Simulation summary

CaTaNb2O6 (Amm2) (-3% biaxial strain in the (100) plane) was studied in PBEsol, where its atomic volume equals 12 Å³ per atom. Within r2SCAN, HfZr3N4 (C2/m) (+1.6% uniaxial strain along [010]) is found to have an atomic volume of 12 Å³ per atom. Ge3N8Zr3 (R3, no. 146) was studied in PBEsol, where its atomic volume equals 12 Å³ per atom. antifluorite dilithium selenide was studied in PET-OMat-S (machine-learned potential), where its atomic volume equals 18 Å³ per atom. As measured, it has a volume of 18.05 Å³/atom (diffraction). Within PBE, ordered Sn0.625Ge0.375 (P-43m, no. 215) is found to have an atomic volume of 32 Å³ per atom. Bi2Ge3Te6 (R3m, no. 160) (-0.8% biaxial strain in the (0001) plane) was studied in rev-vdW-DF2, where its atomic volume equals 30 Å³ per atom. In experiments on unstrained Bi2Ge3Te6 (R3m), the volume is 28.37 Å³/atom (diffraction). Ba2O6SnTi (P4/mmm, no. 123) (-0.5% biaxial strain in the (001) plane) was studied in PBE, where its atomic volume equals 14 Å³ per atom. ordered Hf0.5Zr0.5 (Cm, no. 8) was studied in PBEsol, where its atomic volume equals 22 Å³ per atom. ordered Sr0.5Ca0.5O (R-3m, no. 166) was studied in r2SCAN, where its atomic volume equals 15 Å³ per atom. Within PBEsol, Ge5Si3 (P3m1) is found to have an atomic volume of 22 Å³ per atom. Within PET-OMat-S (machine-learned potential), Fe3Ni2 (P4/mmm, no. 123) is found to have an atomic volume of 11 Å³ per atom. Within GFN1-xTB (tight binding), AlB4P5 (Cm) is found to have an atomic volume of 14 Å³ per atom. Within r2SCAN+D3(BJ), MgPb (P4/mmm, no. 123) (+2.4% biaxial strain in the (001) plane) is found to have an atomic volume of 26 Å³ per atom. Ba2CdMnO4 (P4/mmm, no. 123) (-2.4% biaxial strain in the (001) plane) was studied in PBEsol, where its atomic volume equals 17 Å³ per atom. Within optB88-vdW, CsRbCu2Hf2N4 (I-42m) (+0.5% biaxial strain in the (001) plane) is found to have an atomic volume of 19 Å³ per atom. GeO8TiZr2 (P-4m2, no. 115) was studied in PBE, where its atomic volume equals 11 Å³ per atom.